## Ga3AlP3As in R3m
GFN1-xTB (tight binding) results
atomic volume: 22 Å³ per atom

## Cu2O in Pn-3m, +1% uniaxial strain along [111]
GW (G0W0 from PBE) results
calculated electronic band gap: 1.0 eV
lab value: unstrained Cu2O (cubic, Pn-3m): band gap 2.17 eV (298 K)

## ordered ZrS₁.₅Te₀.₅ in P3m1
LDA results
remark: doubtful: it includes the strain energy of another functional's geometry
E_form: -1.3 eV/atom

## ThAu₂ in P6/mmm
r2SCAN results
lattice constant a: 4.776 Å
c: 3.451 Å
D_calc: 15.24 g/cm3
average distance from each atom to its closest neighbor: 2.923 Å
shortest center-to-vertex distance in the Au coordination polyhedron: 2.758 Å
first-shell Au bond distance (max.): 2.758 Å
lab value: a = 4.747, c = 3.421 Å (diffraction)

## Ti in Im-3m
MS2 results
calculated electronic band gap: 0.0 eV
lab value: band gap 0 eV (β (bcc), metallic, no gap)

## Si₂GeO₆ in C2
WC results
E_form: -2.4 eV/atom

## ordered AgCl₀.₂₅I₀.₇₅ in P3m1
PBE+D3(BJ) results
CBM effective mass: 0.23 m_e

## ruthenium metal, at 8 GPa
PBEsol results
dilatation ΔV/V: -2.149 %